- Cd1 Se2 Zn1 (R3m), +1% isotropic strain within the (0001) plane: r²SCAN mean atomic volume 26.0 A^3/atom
- S2 Se1 Y2 (Immm), keeping the Sc₂S₂Se lattice: HSE06 computed smallest valence-to-conduction band gap at the same k-point 2.688 eV
- Pt1 S6 Sn1 Ti1 (R3): PET-MAD-S 1.6+D3(BJ) (machine-learned potential) (remark: without LO-TO splitting) highest phonon wavenumber at q = 0 (without LO–TO splitting) 328 cm^-1
- Hg1 Sc2 Se2 Te2 (C2), -1.5% isotropic strain within the (001) plane: LDA strain energy 1.686 meV/atom, average of the two in-plane principal stresses (tension taken as positive) -0.569 GPa
- Mg1 Na2 S4 Zr1 (P2/m), keeping the Na₂MgZrSe₄ lattice: HSE06 computed VBM–CBM gap 2.27 eV
- calcium magnesium oxide (P3₁21): SevenNet-0 (machine-learned potential) formation energy per atom -2.70 eV/atom
- Ag2 Se3 Si1 (P2₁/c), keeping the Ag₂SiS₃ lattice: HSEsol+SOC computed VBM–CBM gap 1.62 eV
- Nb1 Ru1 (Pmmn): SG4 formation energy per atom 0.09 eV/atom
- gamma-indium monoselenide, uniaxial strain ∥ [11̄00]: +3%, transverse dimensions constant: B3LYP computed VBM–CBM gap 1.07 eV [lab value: unstrained InSe (R3m): band gap 1.26 eV (300 K, Photoluminescence)]
- 4H-ZnS (P63mc), +0.8% uniaxial strain along [0001]: PBEsol (remark: without LO-TO splitting) highest phonon wavenumber at q = 0 (without LO–TO splitting) 335 cm^-1 [lab value: unstrained ZnS (F-43m): highest zone-centre phonon 278 cm⁻¹ (at 16 K, by Raman scattering)]
- Ag1 Cu1 Pd1 Zn1 (P4mm): HSE06 (remark: doubtful: it relaxed to a cell whose proportions differ from the given one's by over 8%) C44 62.09 GPa
- Sc2RuAl (P4/mmm), at 1.5 GPa: PET-OMat-S (machine-learned potential) mean atomic volume 17.8 A^3/atom
- Al1 As3 In5 Sb3 (P3m1): r²SCAN crystallographic density D_x 5.352 g cm⁻³, average nearest-neighbor distance 2.670 Å, lattice parameter a 4.428 Å, lattice parameter c 21.76 Å, average distance from the Sb site to its 4 nearest neighbors 2.785 Å
- Ge1 Pb4 Sn1 (P3m1): LDA mean density of states in a window of roughly ±0.4 eV centred on E_F 0.252 states/eV per atom
- BaSbAsO6 (P312), at 16 GPa: r²SCAN lowest optical-branch frequency at the BZ center (negative for an imaginary mode) 109.0 cm^-1
- Ca5 Pd1 (P6̄2m): LDA mean atomic volume 29.9 A^3/atom
- HfTa2N (P4/nmm), at 6 GPa: PET-OMat-S (machine-learned potential) (remark: without LO-TO splitting) highest phonon wavenumber at q = 0 (without LO–TO splitting) 568 cm^-1
- Cu2 Pt1 Sc3 (P2/m): r²SCAN mean density of states in a window of roughly ±0.4 eV centred on E_F 0.622 states/eV per atom, highest zone-center phonon frequency of the computed cell 252.5 cm^-1
- Na1 P1 Sr1 (R3̄m): LDA computed smallest valence-to-conduction band gap at the same k-point 0.784 eV
- Cu1 Ti3 (Pm3̄n): LDA bulk modulus B_0 144 GPa
- Cd1 Ni1 Se4 Sn1 (I4̄): PBEsol (remark: not the ground state) mean atomic volume 25.3 A^3/atom
- YRhTe (F-43m): HSE06 computed VBM–CBM gap 0.88 eV
- Au1 Ni1 (P4/nmm), under 6 GPa: PBEsol (remark: without LO-TO splitting) highest phonon wavenumber at q = 0 (without LO–TO splitting) 254 cm^-1
- InAl4N5 (R-3m), at 4 GPa: SCAN+rVV10 computed smallest valence-to-conduction band gap at the same k-point 3.939 eV [lab value: Al0.8In0.2N (alloy, P63mc): band gap 4.44 eV (film, in the basal plane, 300 K, spectroscopic ellipsometry)]